## alpha-CoI2
RPBE results
remark: it relaxed far from the starting structure
theoretical band gap: 0.4 eV

## t-Na3PS4
revPBE results
theoretical band gap: 2.4 eV
experiment: band gap 4.05 eV (powder, UV-vis diffuse reflectance)

## pyrite-type NiS2 (Pa-3), on the r2SCAN structure
r²SCANh results
theoretical band gap: 1.9 eV
experiment: band gap 0.27 eV

## orthorhombic HoCoO3, r2SCAN+U relaxed structure
HISS results
remark: 4f levels left out
theoretical band gap: 4.2 eV

## Na2In2SiS6 (Cc, no. 9), geometry: r2SCAN
HLE17 results
theoretical band gap: 3.0 eV
experiment: band gap 3.27 eV (monoclinic)

## NbFeSb (F-43m)
r²SCANh results
theoretical band gap: 1.3 eV
experiment: band gap 0.51 eV (at an unstated temperature, from high-temperature transport measurements)

## Na2SrGeS4 (R3c, no. 161)
HSEsol results
theoretical band gap: 3.8 eV
experiment: band gap 3.8 eV (powder, optical absorption edge)

## BaGa4Se7 (Pc, no. 7)
HSE06+D3 results
theoretical band gap: 2.7 eV
experiment: band gap 2.64 eV

## Sn2Ta2O7 (Fd-3m), on the r2SCAN structure
LAK results
theoretical band gap: 1.7 eV

## hexagonal YMnO3 (P6_3cm, no. 185), r2SCAN+U relaxed structure
LC-ωPBE results
theoretical band gap: 8.0 eV
experiment: optical gap 1.28 eV (hexagonal, single crystal, 298 K, absorption edge)

## hexagonal La2O2S
PBE0 results
theoretical band gap: 4.8 eV

## BaCuTeF (P4/nmm, no. 129)
r²SCAN-L results
theoretical band gap: 1.2 eV
experiment: band gap 2.3 eV (P4/nmm, 298 K, bulk)

## Li2GeO3 (Cmc2_1, no. 36)
HSE06 results
theoretical band gap: 5.7 eV
experiment: optical gap 6.0 eV

## SrCd2Sb2 (P-3m1, no. 164), structure relaxed with r2SCAN+rVV10
G₀W₀@r²SCAN results
theoretical band gap: 0.7 eV

## delta-Er2S3
revPBE+D3 results
remark: 4f levels left out
theoretical band gap: 1.4 eV
experiment: band gap 2.58 eV (monoclinic, single crystal)

## zircon-type LuVO4 (I4_1/amd, no. 141), geometry: r2SCAN
DD-r²SCANH with spin-orbit coupling results
theoretical band gap: 5.5 eV
experiment: band gap 3.87 eV (luminescence excitation spectra)